Computed values

[HSE06 hybrid DFT] HP-clinoenstatite magnesium metasilicate, pressurized to 2 GPa: unit-cell edge length a = 9.357 Å, unit cell dimension b = 8.787 Å, unit cell dimension c = 4.977 Å, volumetric mass density = 3.338 g/cc, average nearest-neighbor distance = 1.693 Å, smallest first-neighbour distance of magnesium = 1.991 Å; vs measured: MgSiO3 (enstatite, Pbca) at ambient pressure: density = 3.2 g/cm³ (298 K)
[LDA+U] ZnO2 (zinc dioxide) (space group Pa-3, No. 205), +3% isotropic strain within the (001) plane (remark: without LO-TO splitting): highest optical phonon frequency at Γ = 896 cm-1
[r2SCAN meta-GGA] BeZn2SSe2 (space group Imm2): static dielectric constant = 8.8
[GFN1-xTB (tight binding)] Al4PAs2Sb (space group I-42m): elastic constant C44 = 40.94 GPa, Hill-averaged Poisson ratio = 0.319, empirically predicted hardness H_V = 4.357 GPa, polycrystalline longitudinal elastic wave velocity v_l = 5.330 km s⁻¹, shear sound speed (polycrystalline) = 2.747 km s⁻¹, θ_D from the mean sound velocity = 325.4 K
[PET-OMAD-S+D3(BJ) (machine-learned potential)] HgMgS2 (space group R-3m, No. 166): VRH shear modulus G = 24.15 GPa, polycrystalline Young's modulus (Hill) = 62.49 GPa, elastic constant C11 = 64.98 GPa, elastic constant C12 = 23.22 GPa, elastic constant C13 = 32.39 GPa, elastic constant C33 = 211.6 GPa
[HSE06 hybrid DFT] Mo3Nb6Zr2Hf (space group Cmmm, No. 65): mean density of states in a window of roughly ±0.4 eV centred on E_F = 0.908 states/eV per atom, mixing energy relative to HfNb2Mo and ZrNb2Mo in the P4/mmm structure = 0.505 meV/atom
[DFT (PBEsol)] Rb2CdGeS4 (space group I-4): formation energy per atom = -0.87 eV atom⁻¹
[PBEsol+U] 3R-CuLaO2, +2.4% biaxial (0001) strain at constant perpendicular cell length (remark: without LO-TO splitting): highest optical phonon frequency at Γ = 612 cm-1; vs measured: unstrained CuLaO2 (3-layer polytype, R-3m): highest zone-centre phonon = 652 cm⁻¹ (powder, Raman)
[MACE-MPA-0 (machine-learned potential)] SnMg2SiP4 (space group I-4, No. 82): elastic constant C44 = 38.98 GPa, Hill-averaged Poisson ratio = 0.335, polycrystalline longitudinal elastic wave velocity v_l = 6.357 km s⁻¹, shear sound speed (polycrystalline) = 3.165 km s⁻¹, θ_D from the mean sound velocity = 370.9 K
[PET-MAD-S 1.6 (machine-learned potential)] AgYTe2 (space group P-3m1, No. 164): atomic volume = 28.7 Å³/atom
[MS1] Mg2B2C (space group C2/m, No. 12) (remark: doubtful): mean density of states in a window of roughly ±0.4 eV centred on E_F = 0.143 states/eV per atom
[DFT (PBEsol)] Cd5OS4 (space group I-4m2, No. 119): elastic constant C13 = 61.22 GPa, elastic constant C33 = 70.64 GPa, elastic constant C44 = 22.99 GPa, Hill-averaged Poisson ratio = 0.387, polycrystalline longitudinal elastic wave velocity v_l = 4.158 km s⁻¹, shear sound speed (polycrystalline) = 1.786 km s⁻¹